Simulation summary

| crystal | space group | case | experimental value | functional | remark | theoretical band gap [eV] |
|---|---|---|---|---|---|---|
| Sc2YInAl2N6 | P1 | - | - | PBEsol | - | 2.36 |
| cadmium tin diphosphide chalcopyrite | - | - | band gap = 1.17 eV | HSE06@PBE | - | 1.05 |
| BAlP2 | R3m | (11-20) face, 7.0 Å thick film | - | HSE06 | - | 1.51 |
| ordered Hf0.5Ti0.5O2 | I-4m2 | - | Hf0.5Ti0.5O2 (orthorhombic, Pbcn): optical gap = 3.42 eV (film, annealed, indirect allowed transition, XPS Hf:Ti 0.38:0.62, optical absorption) | PBE+U | - | 2.66 |
| Cd3SSe2 | Imm2 | (010) face, 19.1 Å thick film | - | PBE | - | 1.02 |
| ordered AlTe0.5Se0.5 | - | sheet | - | PBE0@PBE | - | 2.85 |
| ZrGe2SiO8 | Pm | - | - | HSE06@PBE | - | 3.50 |
| cubic potassium hexachlorostannate(IV) | Fm-3m | - | - | PBE | - | 2.44 |
| zinc-blende cadmium(II) sulfide | - | (110) face, 4.2 Å thick film | bulk CdS (sphalerite, F-43m): band gap = 2.4 eV | PBE | - | 2.07 |
| Co9Cu | Amm2 | (010) face, 6.3 Å thick film | - | LDA | - | 0.00 |
| orthorhombic magnesium germanium nitride | - | - | MgGeN2 (Pna21): band gap = 4.28 eV (film, optical transmittance) | WC | - | 2.97 |
| HfSnGeSiO8 | P-1 | - | - | HSE03 | - | 3.39 |
| RbMoRuAs2 | I-4m2 | (100) face, 3.9 Å thick film | - | PBEsol | - | 0.00 |
| CoNiSi4 | C2/m | (100) surface, 18.5 Å film | - | LDA | - | 0.00 |
| Na2HgO2 | I4/mmm | (110) surface, 7.4 Å film | - | PBE0@PBE | - | 4.25 |
| MgSi | P-1 | - | - | BLYP | - | 0.00 |
| bismuth oxyselenide | I4/mmm | - | - | PBE0@PBE | - | 1.76 |
| B1 cadmium(II) selenide | - | (001) face, 8.5 Å thick film | bulk CdSe (wurtzite, P63mc): band gap = 1.75 eV (298 K) | AM05 | - | 0.00 |
| Al2SiO5 | Cmcm | - | Al2SiO5 (Pnma): band gap = 9.1 eV (single crystal, XPS valence edge plus core-level electron energy loss onset) | HSE06@PBE | - | 7.56 |
| rock-salt lutetium monoselenide | - | - | - | PBE+D3 | - | 0.00 |
| Hf2SnO6 | - | sheet | - | PBE | - | 3.42 |
| ordered Si0.5Ge1.5N2O | P1 | - | - | HSE06@PBE | - | 4.86 |
| ordered Cd0.25Zn0.75Se0.5Te0.5 | Cmm2 | - | - | PBE0@PBE | - | 2.11 |
| Li3NbS4 | P-43m | - | - | HSE06@PBE | - | 4.07 |
| HfZrO4 | Pc | (010) surface, 5.2 Å film | - | rev-vdW-DF2 | - | 3.91 |
| rock-salt silver(I) chloride | - | (001) face, 11.2 Å thick film | bulk AgCl (Fm-3m): band gap = 3.2 eV (indirect) | RPBE | - | 1.28 |
| α-potassium hydrogen fluoride | I4/mcm | - | - | HSE06@PBE | - | 9.40 |
| GaBP2 | R3m | (11-20) face, 5.3 Å thick film | - | PBEsol | - | 0.00 |
| TiMo3CN | Imm2 | (100) face, 8.5 Å thick film | - | LDA | - | 0.00 |
| PbGeSSe | Pmn2_1 | - | - | HSE06 | doubtful: the step to a band edge, which was taken from another method's bands, may not hold here | 0.62 |
| SnGeO4 | Cmmm | - | - | RPBE | - | 0.71 |
| ilmenite magnesium metastannate | - | - | MgSnO3 (phase not stated): optical gap = 3.38 eV (film, direct allowed, spray-deposited from 1:1 Mg:Sn solution, annealed at 500 C, Tauc plot) | HSE06 | - | 4.41 |